Q: What does DFT-PBEsol give for K2LuTlI6 (R3, #146)?
A: The E_form is -1.41 eV atom⁻¹.

Q: What does DFT-PBEsol give for CdHgSSe (Pmm2, #25)?
A: The frequency of the lowest Γ-point optical mode (negative values denote imaginary frequencies) is 29.48 cm⁻¹, the average κ_L at 300 K is 1.686 W/(m K) and the lattice thermal conductivity (κ_xx + κ_yy + κ_zz)/3 at 300 K with one isotope per element is 1.703 W/(m K).

Q: What does DFT-PBEsol give for La2O (P4/mmm, #123)?
A: The E_form is -1.94 eV atom⁻¹.

Q: What does r2SCAN+rVV10+SOC give for Tl2Pb2S3 (C2/m) (+1% biaxial strain in the (001) plane)?
A: The computed lowest direct bandgap is 0.723 eV.

Q: What does DFT (r2SCAN) give for post-perovskite magnesium metagermanate (biaxially strained by -0.5% in the (100) plane)?
A: The computed VBM–CBM gap is 3.73 eV.
Experimentally, unstrained MgGeO3 (Pbca) has an optical gap of 5.68 eV (polycrystal, 295 K, diffuse reflectance).

Task: estimate the PET-OMAD-S (machine-learned potential) result for InAl2NP2 (I-4m2, #119).
Answer: frequency of the lowest Γ-point optical mode (negative values denote imaginary frequencies) 46.52 cm⁻¹

Task: estimate the BEEF-vdW result for Al6MoWCo4 (I4/mmm, #139) (remark: doubtful; without LO-TO splitting).
Answer: maximum zone-center phonon frequency (no LO-TO splitting) 383 cm⁻¹

Q: What does hybrid DFT (HSE06) give for Sc2GeTe (R-3m, #166)?
A: The computed VBM–CBM gap is 0.00 eV.

Q: What does PET-MAD-S 1.6 (machine-learned potential) give for Ca3S2Se (P-3m1, #164)?
A: The frequency of the lowest Γ-point optical mode (negative values denote imaginary frequencies) is 109.3 cm⁻¹, the average κ_L at 300 K is 8.528 W/(m K), the κ_L (⊥ c, 300 K) is 9.074 W/(m K), the κ_L,c(300 K) is 7.434 W/(m K) and the lattice thermal conductivity (κ_xx + κ_yy + κ_zz)/3 at 300 K with one isotope per element is 8.945 W/(m K).

Q: What does DFT (r2SCAN) give for MnBeZn2O4 (I-42m, #121) (-2.4% uniaxial deformation along [110], cell otherwise fixed)?
A: The frequency of the lowest Γ-point optical mode (negative values denote imaginary frequencies) is 137.6 cm⁻¹.

Task: estimate the r2SCAN-L result for Zn2STe (R3m, #160) (biaxially strained by +3% in the (10-10) plane, cell otherwise fixed).
Answer: computed VBM–CBM gap 0.41 eV
In the lab, unstrained ZnS0.5Te0.5 (alloy) shows a band gap of 2.36 eV.

Q: What does HISS+SOC give for BeAgVO4 (I-4, #82)?
A: The computed VBM–CBM gap is 4.22 eV.

Task: estimate the TASK result for Li2ScAlO4 (I-42m, #121).
Answer: hole effective mass (harmonic mean over directions) 2.684 m0

Q: What does DFT (r2SCAN) give for YAu2Mg2 (I4/mmm) (on the lattice of YAu2Al2)?
A: The average nearest-neighbor distance ⟨d_NN⟩ is 2.720 Å and the ⟨d_NN⟩ (Mg site, 8-fold coordination) is 2.758 Å.

Q: What does DFT (r2SCAN) give for Cd4Zn2SeS3Te2 (C2, #5) (biaxially strained by -4.5% in the (001) plane, cell otherwise fixed) (remark: without LO-TO splitting)?
A: The maximum zone-center phonon frequency (no LO-TO splitting) is 328 cm⁻¹.

Task: estimate the PET-OMat-S (machine-learned potential) result for InSi3C3N (Pm, #6).
Answer: frequency of the lowest Γ-point optical mode (negative values denote imaginary frequencies) 142.8 cm⁻¹

Task: estimate the PET-OMat-S (machine-learned potential) result for K2LiAlH6 (Fm-3m) (+0.8% biaxial strain in the (001) plane).
Answer: atomic volume 12.1 Å^3/atom

Q: What does DFT (r2SCAN) give for LiSc2NbO6 (R3, #146)?
A: The computed VBM–CBM gap is 4.28 eV.

Q: What does PET-OMAD-S (machine-learned potential) give for Mo3CuAl4 (P4/mmm, #123) (remark: without LO-TO splitting)?
A: The maximum zone-center phonon frequency (no LO-TO splitting) is 370 cm⁻¹.

Task: estimate the DFT (r2SCAN) result for Nb2N (R-3m).
Answer: frequency of the lowest Γ-point optical mode (negative values denote imaginary frequencies) 134.8 cm⁻¹

Task: estimate the DFT-PBEsol result for Ni2In (Fd-3m, #227) (remark: without LO-TO splitting).
Answer: maximum zone-center phonon frequency (no LO-TO splitting) 335 cm⁻¹

Q: What does DFT (r2SCAN) give for NaSr2InI5Br (P1)?
A: The average distance between I and its 4 nearest neighbours is 3.332 Å.

Q: What does rev-vdW-DF2 give for 4H-tin disulfide (P6_3mc, #186) (biaxially strained by +2% in the (0001) plane, cell otherwise fixed)?
A: The strain energy per atom is 8.048 meV/atom and the mean in-plane normal stress in the tension-positive convention is 2.781 GPa.

Q: What does HSE06+D3(BJ) give for Ga3Al3TeSe2S3 (P31m) (+1% biaxial strain in the (0001) plane)?
A: The atomic volume is 23.5 Å^3/atom.

Q: What does PET-MAD-S 1.6 (machine-learned potential) give for KRbGa2F6 (P1, #1)?
A: The polycrystalline transverse sound velocity is 1.767 km s⁻¹ and the Debye temperature Θ_D from the average sound velocity is 223.6 K.

Q: What does DFT (r2SCAN) give for FrAu2CuSe2 (C2/m) (on the lattice of FrAu2CuS2)?
A: The average nearest-neighbor distance ⟨d_NN⟩ is 2.558 Å and the ⟨d_NN⟩ (Se site, 3-fold coordination) is 2.396 Å.

Task: estimate the r2SCAN+D3(BJ)-ATM result for Sn2S3Se (P-1, #2) (biaxially strained by +1.6% in the (100) plane).
Answer: strain energy per atom 5.606 meV/atom and mean in-plane normal stress in the tension-positive convention 2.240 GPa

Task: estimate the DFT-PBEsol result for Sc2RuNi (P4/mmm, #123).
Answer: bulk elastic modulus 138 GPa

Q: What does r2SCAN-L give for Nb2Pb (I4/mmm)?
A: The atomic volume is 20.0 Å^3/atom.

Q: What does DFT-PBEsol give for CaTeF6 (Fm-3m, #225)?
A: The atomic volume is 20.2 Å^3/atom.

Q: What does DFT (r2SCAN) give for Ga2Al2AsSb3 (P3m1, #156) (biaxially strained by -1% in the (11-20) plane)?
A: The frequency of the lowest Γ-point optical mode (negative values denote imaginary frequencies) is 40.77 cm⁻¹.

Task: estimate the mBJ result for gallium arsenate (Cmmm, #65).
Answer: m_e* 0.32 m0